Calculated properties

Within r2SCAN, Ga6GeAs4Se5 in Imm2 is found to have a bulk modulus B of 49 GPa.

Within r2SCAN, MgSb2Se4 in R-3m is found to have a bulk modulus B of 27 GPa.

Ni2FeF6 in Pbcn was studied in r2SCAN+U, where its bulk modulus B equals 112 GPa.

DyGaI3Br in P21/c was studied in r2SCAN+rVV10, where its bulk modulus B equals 13 GPa.

Ca2CrRuO6 in P21/c was studied in r2SCAN+U, where its bulk modulus B equals 185 GPa.

SnBi8Se in R3m was studied in r2SCAN+rVV10, where its bulk modulus B equals 34 GPa.

Within PBEsol, YAu2Be2 in P4/nmm is found to have a bulk modulus B of 119 GPa.

Within PBEsol, Ta3V2WC in Fd-3m is found to have a bulk modulus B of 250 GPa.

Within r2SCAN, MgZn7Pd4O12 in P-4m2 is found to have a bulk modulus B of 157 GPa.

Tm9Cr3Sb4O28 in P2 was studied in r2SCAN+U, where its bulk modulus B equals 186 GPa.

Within r2SCAN+rVV10, YBO3 in R32 is found to have a bulk modulus B of 149 GPa. Measurements on YBO3 (monoclinic pseudo-vaterite, C2/c) find a bulk modulus of 164 GPa (high-pressure powder XRD).

Within r2SCAN, Cs3GaO3 in P21/c is found to have a bulk modulus B of 29 GPa.

Within r2SCAN+rVV10, SeO2 in P212121 is found to have a bulk modulus B of 25 GPa.

MgCoB4 in P6/mmm was studied in r2SCAN, where its bulk modulus B equals 177 GPa.

Within r2SCAN, bcc Mo is found to have a bulk modulus B of 273 GPa. In experiments on it, the bulk modulus is 272.5 GPa (bcc).

Within r2SCAN, AgO2 in P42/mnm is found to have a bulk modulus B of 161 GPa.

Within r2SCAN, LiCuBe6Al in P3m1 is found to have a bulk modulus B of 110 GPa.

La5Ni2B2N5 in I4/mmm was studied in r2SCAN, where its bulk modulus B equals 145 GPa.

As2O2S in P1 was studied in r2SCAN+rVV10, where its bulk modulus B equals 19 GPa.

Within r2SCAN, GeSiO4 in I-4 is found to have a bulk modulus B of 28 GPa.

Within r2SCAN+rVV10, Tl2PdAs4Se6S2 in Cm is found to have a bulk modulus B of 24 GPa.

Within r2SCAN, ordered Ba0.5Sr0.5O in R-3m is found to have a bulk modulus B of 83 GPa.

BaNiO2 in P6/mmm was studied in r2SCAN+U, where its bulk modulus B equals 89 GPa.

Gd2SiB in Amm2 was studied in r2SCAN, where its bulk modulus B equals 90 GPa.

Within r2SCAN, Pt5InAs in P4/mmm is found to have a bulk modulus B of 210 GPa.

Within r2SCAN+rVV10, LiInTe2 in R-3m is found to have a bulk modulus B of 36 GPa.

Within PBEsol, ScZrN2 in R-3m is found to have a bulk modulus B of 239 GPa.

Within r2SCAN, CdZnSbAs in P212121 is found to have a bulk modulus B of 57 GPa.

Tc2Os7C in P-6m2 was studied in r2SCAN, where its bulk modulus B equals 412 GPa.

Within r2SCAN, GaAlF6 in Imma is found to have a bulk modulus B of 76 GPa.

Mn3Te in P-1 was studied in r2SCAN, where its bulk modulus B equals 48 GPa.

HfSnS3 in Cmc21 was studied in r2SCAN+rVV10, where its bulk modulus B equals 42 GPa.